DFT results

crystal, symmetry, case, method, remark, result, measured
PtRu6CuAl8 intermetallic, Pmmm, -, LDA, -, mean density of states in a window of roughly ±0.4 eV centred on EF 0.500 states/eV per atom, -
strontium europium titanium oxide SrEuTi2O6, Fm-3m, 3 GPa, PBEsol, -, a-axis lattice constant 7.734 angstrom; crystallographic density Dx 6.192 g cm⁻³; avg. NN distance rNN 2.094 angstrom; shortest O nearest-neighbour distance 1.934 angstrom; d_max from O to its first coordination shell 1.934 angstrom; relative change in volume ΔV/V0 -1.513 %, -
Ag2InSn intermetallic, P3m1, -2% biaxial strain parallel to (0001), PBEsol, -, a-axis lattice constant 3.194 angstrom; unit-cell edge length c 18.52 angstrom; crystallographic density Dx 9.117 g cm⁻³; avg. NN distance rNN 2.906 angstrom; shortest Sn nearest-neighbour distance 2.940 angstrom; d_max from Sn to its first coordination shell 3.194 angstrom, -
ordered CdS0.4Se0.6, C2/m, +6.75% shear deformation between [100] and [010], r2SCAN, -, avg. NN distance rNN 2.695 angstrom; shortest S nearest-neighbour distance 2.645 angstrom; d_max from S to its first coordination shell 2.910 angstrom, -
B1 ClLi, -, +2% biaxial strain parallel to (001), PBE+D3(BJ), -, volume 16.4 Å³ per atom, unstrained ClLi (Fm-3m): volume = 17.00 Å³/atom (diffraction)
ordered Sn0.25Ge0.75S, Pm, -, rev-vdW-DF2, -, E_form -0.44 eV atom⁻¹, -
ordered CdS0.5Se0.5, P4/mmm, -, PBEsol, -, mean density of states in a window of roughly ±0.2 eV centred on EF 0.109 states/eV per atom, -
Ba2TiSi2O8, P4bm, +3% biaxial strain in the (001) plane, PBE, -, "calculated direct gap Eg,dir 3.538 eV", -
cesium rubidium magnesium selenide CsRbMgSe2, P-4m2, -, PET-OMat-S+D3(BJ) (machine-learned potential), -, "C44 9.33 GPa; Voigt-Reuss-Hill Poisson ratio ν_VRH 0.331; speed of sound (longitudinal, polycrystalline) 3.161 km/s; transverse sound velocity vt of the polycrystalline aggregate 1.587 km/s; ΘD (elastic) 162.6 K", -
platinum palladium nickel silicide PtPd2NiSi4, Pm, 1.5 GPa, PBEsol, -, calculated electronic band gap 0.00 eV, -
InAs, Cmcm, -, HSEsol, -, calculated electronic band gap 0.00 eV, "InAs (F-43m): band gap = 0.42 eV (at 2 K, by photoluminescence, on a single crystal)"
molybdenum ruthenium silicide MoRuSi, F-43m, -, MACE-MPA-0 (machine-learned potential), -, Voigt–Reuss–Hill shear modulus 75.90 GPa; VRH Young's modulus 204.7 GPa; C11 295.8 GPa; C12 190.1 GPa; C44 96.75 GPa; Voigt-Reuss-Hill Poisson ratio ν_VRH 0.349, -
tantalum vanadium nitride TaVN2, P-6m2, +1% biaxial strain parallel to (0001), LDA, -, calculated electronic band gap 0.00 eV, -
ordered MnSe0.5Te0.5, P-6m2, -, PBEsol, -, maximum site-projected spin moment 3.880 μ_B, -
hafnium tin selenide HfSnSe4, P-3m1, -, PBE+D3(BJ), -, calculated electronic band gap 0.29 eV, -
ZrTi4N5, R-3m, -, LDA, -, mean density of states in a window of roughly ±0.2 eV centred on EF 0.393 states/eV per atom, -
indium oxide In2O3, Pbcn, +0.5% biaxial strain parallel to (001), MACE-MPA-0 (machine-learned potential), -, volume 12.9 Å³ per atom, unstrained In2O3 (R-3c): volume = 12.61 Å³/atom (diffraction)
VAsO5, Pmn21, -, r2SCAN+rVV10, -, calculated electronic band gap 1.88 eV, -
ordered Bi2S1.5Te1.5, R3m, -, LDA, -, "calculated direct gap Eg,dir 0.277 eV", "Bi2S1.5Te1.5 (alloy, R-3m): band gap = 0.2 eV (ARPES at 10-80 K)"
alpha-ILiO3, -, -2% biaxial strain parallel to (0001), MACE-MPA-0+D3(BJ) (machine-learned potential), -, volume 12.6 Å³ per atom, unstrained ILiO3 (P63): volume = 13.44 Å³/atom (diffraction)
IMn2P, Cm, uniaxial strain ε = -1% along [100], SevenNet-0 (machine-learned potential), doubtful: it relaxed to a cell whose proportions differ from the given one's by over 8%, strain energy Es 0.508 meV/atom; uniaxial stress σ (positive in tension) -0.744 GPa, -
B2CdSbSc6, P4/mmm, uniaxial strain ε = +3.6% along [001], PET-OMAD-S (machine-learned potential), -, volume 20.1 Å³ per atom, -
zirconium platinum sulfide ZrPtS4, -, "two-dimensional structure, uniaxially strained by +0.8% along a shortest lattice vector", PBE, -, ionization potential 6.07 eV, -
rutile VO2, P42/mnm, +1% uniaxial strain along [001], LDA, -, volume 9.4 Å³ per atom, unstrained VO2 (P42/mnm): volume = 9.77 Å³/atom (diffraction)